Calculated properties

SrCd3O4 (Cmmm) by r²SCAN0 (remark: without LO-TO splitting) => highest zone-center phonon frequency 512 cm⁻¹
AgCu2AsTe4(111) (I-42m) by r²SCAN+rVV10 => surface energy 0.44 J/m²
Pd4Ag3 (Immm) by r2SCAN meta-GGA => shear modulus 48 GPa, Young's modulus 129 GPa
Nb2MoB2 (P4/mbm) by linear response in r²SCAN => electron-phonon coupling λ 0.24
Pb2CrO5 (C2/m), compare: mixture by DFT (PBEsol) => volume in PBEsol 16.01 Å³ per atom, formation energy in PBEsol -1.583 eV per atom [experiment: volume 16.03 Å³/atom (diffraction), formation enthalpy -1172 kJ/mol (298.15 K, acid solution calorimetry)]
CuCdAlTe3(011) (C222) by r2SCAN meta-GGA => surface energy 0.35 J/m²
Ca2MnTiO5 (Ima2) by r²SCAN+U (remark: without LO-TO splitting) => highest zone-center phonon frequency 807 cm⁻¹
Sc3InS6 (C2/c), temperature: 900, bands: hse06, doping: 19 by Boltzmann transport at a constant relaxation time (r²SCAN's bands fitted to HSE06's, with spin-orbit coupling) => Seebeck coefficient with 10¹⁹ electrons per cm³ at 900 K from the bands alone -502 μV/K, conductivity mass with 10¹⁹ electrons per cm³ at 900 K 0.97 mₑ, complexity factor with 10¹⁹ electrons per cm³ at 900 K 2.2, peak power factor with electrons at 900 K for 10 fs 40.3 μW/(cm K²), peak power factor with electrons at 900 K for 10 fs along the best axis 72.1 μW/(cm K²), ratio of the best axis's peak power factor with electrons at 900 K to the worst axis's at that doping 5.8